Calculated properties

MACE-MPA-0 (machine-learned potential) gives Ni$_2$Co$_2$PtFe$_2$ (C2/m) a bulk modulus B of 197 GPa.
DFT-PBEsol predicts that MnTeS2 (R-3m) (-1% biaxial strain in the (0001) plane) has a net spin moment of 0.5 μB/atom.
GW (G0W0 from r2SCAN) gives FeLa$_3$O$_6$ (Cmc2$_1$) a strong-absorption onset (α = 10 μm⁻¹) of 5.437 eV, a reflectance at 589 nm of 10.61 %, a n at 589 nm of 1.966, a k (589 nm) of 0.000, a n at 193 nm of 2.310 and a k (193 nm) of 0.424.
HISS+SOC gives ordered Sc$_3$Te$_{0.5}$Se$_{0.5}$ (Amm2) (+3% equibiaxial strain in (001), other strain components zero) (remark: doubtful: the average over energy may be far from the value at the Fermi level itself, and can even change the other way) an electronic density of states near the Fermi level (within about 0.2 eV) of 0.841 states/eV per atom.
hybrid DFT (HSE06) gives ordered MgSe$_{0.125}$Te$_{0.875}$ (Fmm2) (-0.75% (100) biaxial strain) a lattice parameter a of 9.103 Å, a b-axis length of 17.95 Å, a cell length c of 12.67 Å, a mass density of 3.741 g/cm³, a ⟨d$_{NN}$⟩ of 2.722 Å and a d$_{min}$(Se–first shell) of 2.594 Å.
Experiment gives unstrained In3S4 (Fd-3m) a volume of 22.02 Å³/atom (diffraction). DFT-PBEsol predicts that In$_3$S$_4$ (Cmmm) (-1% [010] uniaxial strain) has a V/N of 22 Å³/atom.
r2SCAN-L gives BaTlO6I (P312) (remark: doubtful) a hole effective mass (harmonic mean over directions) of 5.548 m_e.
DFT (r2SCAN) predicts that HfVO4 (C2/m) (+2.4% biaxial strain in the (001) plane) has a net spin moment of 0.2 μB/atom.
DFT (r2SCAN) gives Al$_4$Ba (I4/mmm) (-0.75% (001) biaxial strain) an electronic density of states near the Fermi level (within about 0.2 eV) of 0.246 states/eV per atom, an elastic strain energy of 0.818 meV/atom and a direction-averaged in-plane stress σ$_{ip}$ (positive for tension) of -0.783 GPa.
PET-MAD-S 1.6 (machine-learned potential) gives ordered PbZn$_{0.5}$Hg$_{0.5}$Te$_2$ (Cmmm) a V/N of 32 Å³/atom.
DSH gives ScCl3 (Pmmn) (on the lattice of YCl3) a theoretical direct band gap of 6.362 eV and a median optical excitation energy of 12.22 eV.
DFT-PBEsol predicts that ordered Ba$_{0.5}$Ca$_{0.5}$HfO$_3$ (Fm$\bar{3}$m) has a V/N of 14 Å³/atom.
DFT (r2SCAN) predicts that SrRuS3 (Pnma) (remark: doubtful; without LO-TO splitting) has a maximum zone-center phonon frequency (no LO-TO splitting) of 375 1/cm.
DFT-PBEsol gives PtLiRbF$_6$ (P312) a mass density of 4.473 g/cm³, a ⟨d$_{NN}$⟩ of 2.051 Å, a lattice parameter a of 5.297 Å, a cell length c of 6.136 Å and an average Pt-site bond length (6 nearest neighbors) of 1.946 Å.
DD-PBE0 gives VIn$_3$O$_7$ (R3m) (+2% (0001) biaxial strain) a theoretical direct band gap of 4.967 eV.
MACE-MPA-0+D3(BJ) (machine-learned potential) predicts that LaBr$_3$ (R$\bar{3}$) has an elastic stiffness c44 of 2.55 GPa and a ν$_H$ of 0.383.
DFT-PBEsol predicts that ScSmP$_2$ (R$\bar{3}$m) has an E$_f$ of -1.4 eV per atom.
MACE-MPA-0+D3(BJ) (machine-learned potential) predicts that Ga5As2Sb3 (I-4m2) (+0.8% uniaxial strain along [110]) has a V/N of 26 Å³/atom.
PET-OMat-S (machine-learned potential) predicts that Ru$_2$RhNiMg$_4$Sb$_4$ (I222) has a shear modulus (VRH average) of 34.82 GPa, an E$_{VRH}$ of 91.63 GPa, a ν$_H$ of 0.316, a polycrystalline longitudinal sound velocity of 4.392 km s⁻¹, a transverse elastic wave velocity in the polycrystal of 2.279 km s⁻¹ and a Debye temperature derived from elastic moduli of 281.8 K.
PBEsol+DMFT gives CuNiCo (P4/nmm) a largest lasting magnetic moment of any d shell in the paramagnetic regime of 0.936 μ_B, a maximum short-time (τ = 0) d-shell moment of 1.654 μ_B and a quasiparticle mass enhancement factor m*/m$_b$ of 2.373.
DFT-PBEsol predicts that ordered SrTe$_{0.5}$Se$_{0.5}$ (P4/mmm) has a theoretical E$_g$ of 0.6 eV.
DFT-PBEsol gives NbCo2 (P63/mmc) (+1.6% biaxial strain in the (0001) plane, other dimensions held) an electronic density of states near the Fermi level (within about 0.4 eV) of 1.484 states/eV per atom, a spin polarization near E$_F$ of -8.45 %, a maximum local spin moment of 0.892 μ_B, an elastic strain energy of 10.06 meV/atom and a direction-averaged in-plane stress σ$_{ip}$ (positive for tension) of 8.185 GPa.
AM05 gives Al$_6$CuAgCo$_2$ (P3m1) (pressurized to 12 GPa) an electronic density of states near the Fermi level (within about 0.2 eV) of 0.345 states/eV per atom.
DFT (r2SCAN) predicts that AgTi (P4/mmm) has an electronic density of states near the Fermi level (within about 0.2 eV) of 1.210 states/eV per atom, a mean Fermi velocity ⟨v$_F$⟩ of 3.959 10⁵ m/s, an elastic stiffness c11 of 126.2 GPa, an elastic stiffness c12 of 133.0 GPa, an elastic stiffness c13 of 97.10 GPa and an elastic stiffness c33 of 177.5 GPa.